r²SCAN predicts that TaNbW2Se8 (Pm) has a mean distance from the Se site to its 3 nearest neighbours of 2.549 Å.
optB86b-vdW gives rutile manganese(IV) oxide (under 5 GPa) a largest spin moment on one atom of 2.688 μB. As measured, MnO2 (P42/mnm) at ambient pressure has an ordered moment of 2.34 μB (for Mn).
rVV10 gives AlSe (C2/m) a computed smallest direct gap of 2.057 eV.
HSE06@PBE predicts that the bismuth aluminum oxide Bi3AlO6 (Imm2) has a computed smallest direct gap of 2.627 eV.
SevenNet-0 (machine-learned potential) predicts that HgMg2SeTe2 (P3m1) (in the Cd2HgSeTe2 lattice) (remark: without LO-TO splitting) has a highest zone-center phonon frequency of 235 cm-1.
MACE-MPA-0 (machine-learned potential) predicts that C2Hf3MoN2 (P4mm) (remark: without LO-TO splitting) has a highest zone-center phonon frequency of 554 cm-1.
r²SCANh predicts that zinc tin antimonide (I-42d) has a computed smallest direct gap of 0.598 eV. Experiment gives it a band gap of 0.4 eV.
GGA-PBEsol gives the aluminum gallium nitride AlGa2N3 (Imm2) a formation energy of -0.87 eV/atom.